PET-OMat-S (machine-learned potential) run on Co1 Ge2 Ni2 Pd1 Si2 (space group #6) finished: incompressibility = 148 GPa
SevenNet-0 (machine-learned potential) run on o-hafnium dioxide (space group #29), biaxially strained by -2% in the (001) plane finished: volume per atom = 10.9 Å3/atom [measured: unstrained HfO2 (P21/c): volume = 11.53 Å³/atom (diffraction)]
rSCAN run on Li1 Si2 Y2 (space group #127) finished: D(E) averaged from about 0.2 eV below to about 0.2 eV above EF = 0.579 states/eV per atom
DFT-PBE run on Al1 O8 V1 Zn4 (space group #10) finished: volume per atom = 10.5 Å3/atom
DFT-PBEsol run on Ge15 Si1 (space group #6), -1.5% axial strain in the [010] direction finished: maximum first-shell bond length around silicon = 2.430 Å, average transverse strain = 0.326 %
GFN1-xTB (tight binding) run on boron monophosphide (BP) (space group #194) (remark: doubtful: it relaxed to a cell whose proportions differ from the given one's by over 8%) finished: volume per atom = 10.7 Å3/atom [measured: BP (F-43m): volume = 11.68 Å³/atom (diffraction)]
DFT-r2SCAN run on Ge5S2Se3 (space group C2/m), at 0.5 GPa finished: maximum first-shell bond length around sulfur = 2.743 Å, change in cell volume = -0.761 %
GW (G₀W₀@PBE) run on hafnium zirconate (HfZrO4) (space group #7) finished: theoretical min. direct gap = 5.876 eV
DFT-PBE run on Al2 O6 Sc1 Y1 (space group #164), biaxially strained by -2% in the (0001) plane finished: a = 3.292 Å, unit-cell parameter c = 11.80 Å, density = 4.256 g cm⁻³, mean nearest-neighbour (NN) spacing = 1.940 Å, shortest O–X distance (X in the first shell) = 1.868 Å, maximum first-shell bond length around oxygen = 1.901 Å
DFT-PBEsol run on Au3 Cu3 Sn2 (space group #187) finished: volume per atom = 16.6 Å3/atom
GW (G₀W₀@PBE) run on C40 CrSi2 (space group P6222) finished: theoretical min. direct gap = 0.677 eV [measured: smallest direct gap = 0.67 eV (optical absorption)]
PET-OMAD-S (machine-learned potential) run on HfSeTe, sheet, +4.8% biaxial strain in its plane (remark: without LO-TO splitting) finished: ω_max(Γ) = 188 cm-1
DFT-PBE run on B2 Fe3 Mg1 (space group #181) finished: largest atomic spin magnetic moment = 2.210 μ_B
DFT-r2SCAN run on Ge4 Pb1 Si1 Ta2 (space group #111), biaxially strained by -1% in the (001) plane finished: D(E) averaged from about 0.2 eV below to about 0.2 eV above EF = 0.634 states/eV per atom
DFT-PBEsol run on Ba1 O6 Sr1 Zr2 (space group #38), biaxially strained by +3% in the (100) plane finished: theoretical min. direct gap = 3.732 eV
BLYP run on Al1 Zn1 (space group #51) (remark: doubtful: it relaxed to a cell whose proportions differ from the given one's by over 8%) finished: volume per atom = 17.4 Å3/atom
DFT-PBE run on Mo1 O6 Sr2 Ti1 (space group #87), -3% axial strain in the [100] direction (remark: doubtful) finished: largest atomic spin magnetic moment = 0.151 μ_B
optB88-vdW run on Ag1 Ba2 Sb1 (space group #225) finished: theoretical min. direct gap = 0.665 eV
r²SCAN+rVV10 run on germanium(II) telluride (GeTe) (space group #72) finished: volume per atom = 35.9 Å3/atom [measured: GeTe (Fm-3m): volume = 27.27 Å³/atom (diffraction)]
r²SCAN+rVV10 run on Al1 B1 C1 S1 (space group #156) finished: volume per atom = 12.1 Å3/atom
HSEsol run on RbI, sheet finished: electron affinity (EA) = 1.45 eV
PET-OMAD-S (machine-learned potential) run on wurtzite GaP (space group P63mc), +2.4% uniaxial strain along [11-20], other dimensions held finished: energy relative to the unstrained structure = 4.895 meV atom⁻¹, longitudinal stress in uniaxial tension (+) or compression (−) = 3.206 GPa
DFT-PBE run on B2 N1 P1 (space group #160) finished: lowest optical phonon frequency at Γ (imaginary shown as negative) = 296.8 cm-1
DFT-r2SCAN run on Co1 La2 O6 Ti1 (space group #225) finished: net magnetic moment μ = 0.30 μB per atom
DFT (LDA) run on Ga1 In1 N2 (space group #156) (remark: without LO-TO splitting) finished: ω_max(Γ) = 666 cm-1
DFT (LDA) run on In4 S1 Se2 Te1 (space group #42), biaxially strained by -4.5% in the (001) plane finished: a = 6.367 Å, lattice parameter b = 10.69 Å, unit-cell parameter c = 11.60 Å, density = 6.533 g cm⁻³, mean nearest-neighbour (NN) spacing = 2.715 Å, shortest Te–X distance (X in the first shell) = 2.781 Å
PBE+D3(BJ) run on Ga1 In1 Se3 (space group #194), in the InGaS3 lattice finished: N(EF) = 0.029 states/eV per atom
DFT-PBE run on PtNi3GeSi3 (space group Pm), at 6 GPa finished: volume per atom = 13.0 Å3/atom
DFT-PBEsol run on Co1 Mn1 Y1 (space group #74) finished: maximum first-shell bond length around cobalt = 2.981 Å
DFT (LDA) run on Al1 N4 Sc3 (space group #65), uniaxially strained by +2% along [001], zero transverse strain finished: energy relative to the unstrained structure = 5.689 meV atom⁻¹, longitudinal stress in uniaxial tension (+) or compression (−) = 8.998 GPa
DFT-PBEsol run on Fe2 O1 S2 Sr1 (space group #59) finished: formation energy from the elements = -1.20 eV per atom
MACE-MPA-0 (machine-learned potential) run on SnCSi2O8 (space group C2), -0.75% biaxial strain in the (001) plane finished: energy relative to the unstrained structure = 0.221 meV atom⁻¹, mean biaxial stress (tension positive) = -0.377 GPa